Compound	Symmetry	System	experiment	Functional	Remark	Static dielectric constant
NaN3	I4/mcm	-	NaN3 (R-3m): static permittivity 6.4	r2SCAN+D3(BJ)-ATM	-	7
monoclinic ZnGa₂S₂Te₂	C2	-	-	r2SCAN meta-GGA	-	10
zircon-type ZrSiO₄	-	+4.5% biaxial strain parallel to (110), zero out-of-plane strain	unstrained ZrSiO4 (zircon, I41/amd): static permittivity 12 (293 K)	r2SCAN meta-GGA	-	18
monoclinic Ba₂BiTaO₆	-	-2% [001] uniaxial strain	-	DFT (PBEsol)	-	76
monoclinic RbNaMgO₂	C2/c	-	-	DFT (PBEsol)	-	13
trigonal Sr₃Ga₃Ge₂SbO₁₄	P321	(0001)-plane biaxial strain: +3%	-	r2SCAN+D3(BJ)	-	14
rhombohedral AlSc₃O₆	R3	-	-	DFT (PBEsol)	-	18
orthorhombic KNa₂ZnH₅	Immm	(001)-plane biaxial strain: -1%	-	r2SCAN+D3(BJ)-ATM	-	12
cubic NaAg₃HfS₄	P-43m	-	-	r2SCAN+D3(BJ)	-	7
rhombohedral KMg₂Cd₂P₃	R-3m	-	-	DFT (PBEsol)	doubtful	16
SrPb5Te6	C2/m	-	-	DFT (PBEsol)	doubtful	93
cubic RhPTe	P2₁3	-	-	DFT (PBEsol)	doubtful	29
BaTiV2O8	C2/m	-	-	DFT (PBEsol)	-	23
tetragonal MgZn₂WN₄	I-42m	-	-	DFT (PBEsol)	-	12
trigonal BaMgSbH	P3m1	-	-	DFT (PBEsol)	-	16
rhombohedral K₂RbYI₆	R3	-	-	r2SCAN meta-GGA	-	6
trigonal BaBiAsO₆	P312	-	-	r2SCAN+D3(BJ)	-	11
trigonal Li₂GaO₂F	P-3m1	-	-	DFT (PBEsol)	-	14
monoclinic Rb₂YScSe₄	P2/m	-1.2% [001] uniaxial strain	-	r2SCAN meta-GGA	-	13
cubic BaSr₃O₄	Pm-3m	-	-	DFT (PBEsol)	doubtful: two programs disagree under PBEsol	43
orthorhombic Ba₃CaTe₄	Cmmm	-	-	r2SCAN meta-GGA	-	13
delafossite cuprous aluminate	R-3m	+1.6% axial strain along [11-20] at fixed cross-section	unstrained CuAlO2 (R-3m): static permittivity 5.5 (single crystal, along c, polarized infrared reflectance)	r2SCAN+D4	-	9
trigonal MgAgCl₃	P-31m	(11-20)-plane biaxial strain: +2.4%	-	DFT (PBEsol)	-	6
rhombohedral Ba₂CaZn₃O₃S₃	R3	(0001)-plane biaxial strain: -1.5%	-	DFT (PBEsol)	-	12